Calculated properties

Task: estimate the DFT-HSE06 result for ordered Sr2.5Ca1.5RuN4 in P1.
Answer: E_f -0.46 eV/atom

Q: What does PET-OMat-S (machine-learned potential) give for Ba2CaTe3 in P-3m1?
A: The E_f is -1.73 eV/atom.

Q: What does DFT-r2SCAN give for TiIrCo4 in F-43m (remark: doubtful)?
A: The E_f is -0.27 eV/atom.

Q: What does DFT-HSE06 give for ZnPbPAs in R3m?
A: The E_f is -0.05 eV/atom.

Q: What does r²SCAN+D3(BJ) give for KYSe2 in P-3m1?
A: The E_f is -2.05 eV/atom.

Task: estimate the DFT-HSE06 result for BaCo2GeP in I4mm (remark: doubtful: it includes the strain energy of another functional's geometry).
Answer: E_f -0.43 eV/atom

Task: estimate the DFT-r2SCAN result for Au3Pd in Pmm2.
Answer: E_f -0.06 eV/atom
In experiments on Au3Pd (alloy, Fm-3m), the formation enthalpy is -32 kJ/mol (298 K, direct reaction calorimetry).

Task: estimate the r²SCAN+D3(BJ) result for TiSn3S4Se4 in P3m1.
Answer: E_f -0.69 eV/atom

Q: What does DFT-HSE06 give for MgCdInBi in Pmmm?
A: The E_f is -0.05 eV/atom.

Task: estimate the MACE-MPA-0 (machine-learned potential) result for BaCaAgBi in F-43m.
Answer: E_f -0.60 eV/atom

Task: estimate the DFT-r2SCAN result for B5P2AsBi2 in C2.
Answer: E_f 0.19 eV/atom

Task: estimate the vdW-DF-C09 result for MgTaAu2 in Pmmm.
Answer: E_f -0.26 eV/atom

Q: What does DFT-r2SCAN give for BaMg2Ag4 in I4/mmm?
A: The E_f is -0.21 eV/atom.

Q: What does SCAN+rVV10 give for Ti2MoGa in P4/mmm?
A: The E_f is -0.47 eV/atom.

Q: What does r²SCAN+D4 give for CsGaPH in P3m1?
A: The E_f is -0.45 eV/atom.

Q: What does PET-OMat-S (machine-learned potential) give for WMoTiC3 in P-6?
A: The E_f is -0.20 eV/atom.

Task: estimate the DFT-HSE06 result for Sc2HfInC in P4/mmm.
Answer: E_f -0.75 eV/atom

Q: What does RPA@r²SCAN give for AgAlO2 (silver aluminium oxide) in P63/mmc?
A: The E_f is -2.22 eV/atom.

Task: estimate the optB86b-vdW result for Si2GeSn in R-3m (remark: doubtful: it includes the strain energy of another functional's geometry).
Answer: E_f 0.12 eV/atom

Task: estimate the DFT (LDA) result for Cd2PtAg in P4/mmm (remark: doubtful: it includes the strain energy of another functional's geometry).
Answer: E_f -0.17 eV/atom

Q: What does PET-OMat-S (machine-learned potential) give for LuAg2GaS4 in I-4?
A: The E_f is -0.84 eV/atom.

Q: What does SOGGA give for AgAsSe in Pnma?
A: The E_f is 0.02 eV/atom.

Task: estimate the DFT-r2SCAN result for Pb3Sn2HgTe6 in C2/m.
Answer: E_f -0.33 eV/atom

Task: estimate the r²SCAN+D4 result for CuZn2AlS4 in I-4.
Answer: E_f -1.03 eV/atom